Computed values

Si2GeP3, 2D sheet
functional: PBEsol+D3
calculated VBM–CBM gap: 1.73 eV

HfNi4As2, slab model of the (001) surface, thickness ≈ 8 Å, indices referred to the ordered cell, Pt substituted for the outermost Ni
functional: HSE
calculated VBM–CBM gap: 0.00 eV

stishovite (SiO2) (P42/mnm), (001) surface, 5.4 Å film
functional: GGA-PBE
calculated VBM–CBM gap: 4.18 eV
lab value: bulk SiO2 (P42/mnm): optical gap 8.75 eV (single crystal, 290 K, optical absorption threshold)

ordered Ga0.2Al0.8P (Imm2, no. 44), (100) facet, 5.8 Å thick
functional: HSE06@PBE
calculated VBM–CBM gap: 1.05 eV

ordered Sn0.5Ge0.5O2 (Immm, no. 71)
functional: r2SCAN+rVV10
calculated VBM–CBM gap: 1.90 eV

Ga2AlP2As (P3m1, no. 156), (11-20) facet, 5.9 Å thick
functional: PBE0@PBE
calculated VBM–CBM gap: 1.65 eV

InGaNSb (R3m), (11-20) surface, 7.7 Å film
functional: vdW-DF-C09
remark: doubtful: the gap is so narrow that the bands may be crossed or inverted
calculated VBM–CBM gap: 0.11 eV

Ti2InC MAX phase, (11-20) facet, 7.8 Å thick
functional: r²SCAN
calculated VBM–CBM gap: 0.00 eV
lab value: bulk Ti2InC (P63/mmc): band gap 0 eV (a metal, no gap)

Hg (P63/mmc, no. 194), (11-20) facet, 21.1 Å thick
functional: HSE03
calculated VBM–CBM gap: 0.00 eV
lab value: bulk Hg (solid, R-3m): band gap 0 eV (a metal, no gap)

RbBa2PCl2 (P-6m2, no. 187), (11-20) facet, 8.9 Å thick
functional: r²SCAN
calculated VBM–CBM gap: 1.26 eV

SnBiSbTe4 (P21/m, no. 11), 2D sheet, 1-layer-thick film
functional: rev-vdW-DF2
calculated VBM–CBM gap: 0.69 eV

MgCdAl2Ga2O8 (Imm2, no. 44)
functional: HSE06@PBE
calculated VBM–CBM gap: 4.45 eV